Computed values

Within r2SCAN+SOC, CaHfN2 (space group P4/nmm, No. 129) (remark: doubtful) is found to have an average electron effective mass of 0.37 mₑ.
Within MACE-MPA-0 (machine-learned potential), Nb6Ga2C (space group P4/mmm) is found to have a heat of formation of -0.29 eV per atom.
ZrPdAg (space group P4/nmm, No. 129) was studied in TM, where its heat of formation equals -0.35 eV per atom.
Within PET-MAD-S 1.6 (machine-learned potential), Be2Cd2STe3 (space group Pmm2, No. 25) is found to have an arithmetic mean of the Voigt and Reuss shear moduli of 22.69 GPa, a Young's modulus E in the Hill approximation of 59.28 GPa, an isotropic Poisson ratio (VRH) of 0.306, a longitudinal sound velocity v_l (polycrystalline) of 3.935 km/s, a polycrystalline transverse sound velocity of 2.080 km/s and an elastic Debye temperature θ_D of 233.6 K.
TaPtGa (space group F-43m, No. 216) was studied in vdW-DF3-opt1, where its bulk modulus B equals 189 GPa.
SrNiAuZn (space group R3m, No. 160) was studied in HSE06, where its frequency of the lowest Γ-point optical mode (negative values denote imaginary frequencies) equals 71.66 cm⁻¹.
Within HSE06+D3(BJ), ScOBr (space group C2/m, No. 12) is found to have a theoretical E_g of 4.68 eV.
Y2TeSeF2 (space group C2/m, No. 12) (-0.5% biaxial strain in the (010) plane) was studied in r2SCAN, where its strain energy equals 0.500 meV per atom and its mean in-plane stress (negative in compression) equals -0.701 GPa.
Within AM05, Mg2PdNi (space group P4/mmm, No. 123) (remark: without LO-TO splitting) is found to have a highest-frequency Γ mode without LO–TO splitting of 331 cm⁻¹.
Ba10InGa (space group I4/mmm, No. 139) was studied in LDA (remark: doubtful: it includes the strain energy of another functional's geometry), where its heat of formation equals -0.08 eV per atom.
Within r2SCAN, RuNi3Ge2 (space group P4mm, No. 99) is found to have an electronic DOS in a window of about ±0.2 eV centered on the Fermi energy of 0.796 states/eV per atom, a polarization-averaged intraband plasma energy of 2.744 eV, a ħω_p,ab of 2.754 eV, an intraband plasma frequency ω_p (E ∥ c) of 2.723 eV, an orientationally averaged ρλ figure of merit of 16.34 10⁻¹⁶ Ω m² and a product of resistivity and electron mean free path in the ab plane of 15.51 10⁻¹⁶ Ω m².
Within SevenNet-l3i5 (machine-learned potential), Pt2CoNi (space group C2/m, No. 12) is found to have an atomic volume of 13.6 A^3/atom.
half-Heusler TaIrSn was studied in PBEsol, where its low-frequency dielectric constant equals 26.7.
LaCu2Al (space group R-3m, No. 166) was studied in MS0, where its heat of formation equals -0.36 eV per atom.
Within HSE06, Zr2PtS2Se4 (space group P3m1) is found to have a theoretical E_g of 0.63 eV.
Sr2Mg2PdPtSi4 (space group C222) (+2.25% biaxial strain in the (100) plane) was studied in HSE06, where its electronic DOS in a window of about ±0.2 eV centered on the Fermi energy equals 0.257 states/eV per atom, its strain energy equals 10.46 meV per atom and its mean in-plane stress (negative in compression) equals 3.709 GPa.
Ba2LaRuO6 (space group R-3, No. 148) was studied in WC (remark: not the ground state), where its max. atomic spin moment m_s equals 1.859 μ_B. In the lab, Ba2LaRuO6 (P-1) shows an ordered moment of 1.96 μB (powder, for Ru, neutron diffraction).
Within BEEF-vdW, ScNbO4 (space group I4_1/a, No. 88) is found to have a heat of formation of -3.11 eV per atom.
NiAlGe (space group F-43m) (+1.6% uniaxial strain along [110]) was studied in SevenNet-l3i5 (machine-learned potential), where its frequency of the lowest Γ-point optical mode (negative values denote imaginary frequencies) equals 188.0 cm⁻¹.
Within AM05, ZnHfN2 (space group R-3m, No. 166) is found to have a frequency of the lowest Γ-point optical mode (negative values denote imaginary frequencies) of 88.77 cm⁻¹.
Within r2SCAN, chalcopyrite MgSiAs2 (at 2 GPa) is found to have a theoretical direct gap E_g,dir of 1.439 eV. In experiments on MgSiAs2 (I-42d) at ambient pressure, the optical gap is 1.83 eV (at an unstated temperature).
AlBP2 (space group P-4m2, No. 115) (at 8 GPa) was studied in PET-MAD-S 1.6 (machine-learned potential), where its atomic volume equals 14.8 A^3/atom.
FrLuSe2 (space group R-3m) (+1.6% biaxial strain in the (10-10) plane) was studied in r2SCAN, where its strain energy equals 4.194 meV per atom and its mean in-plane stress (negative in compression) equals 1.281 GPa.
Within HSE06, K3TeH (space group Pm-3m) is found to have a theoretical direct gap E_g,dir of 3.960 eV.
YAlTe2 (space group Pm, No. 6) was studied in LDA, where its heat of formation equals -1.00 eV per atom.
Ta2MoVC4 (space group Pmm2, No. 25) was studied in HSE06, where its theoretical E_g equals 0.00 eV.
ZrTi2Ag (space group P4/mmm, No. 123) was studied in LDA, where its electronic DOS in a window of about ±0.2 eV centered on the Fermi energy equals 0.851 states/eV per atom and its mean carrier speed at the Fermi energy equals 2.527 10⁵ m/s.
Within MS0, Cd4STe3 (space group Pmm2) (remark: doubtful: it includes the strain energy of another functional's geometry) is found to have a heat of formation of -0.49 eV per atom.
Within r2SCAN, RbIF (space group I4/mmm, No. 139) (on the lattice of CsIF) (remark: without LO-TO splitting) is found to have a highest-frequency Γ mode without LO–TO splitting of 236 cm⁻¹.
Ca2SSe (space group P4/mmm, No. 123) was studied in r2SCAN, where its theoretical direct gap E_g,dir equals 2.639 eV.
ZrPtPb (space group F-43m) was studied in HSE06, where its theoretical E_g equals 1.11 eV.
WPt3Cu2 (space group P4/mmm, No. 123) was studied in MS-PBEl, where its heat of formation equals -0.24 eV per atom.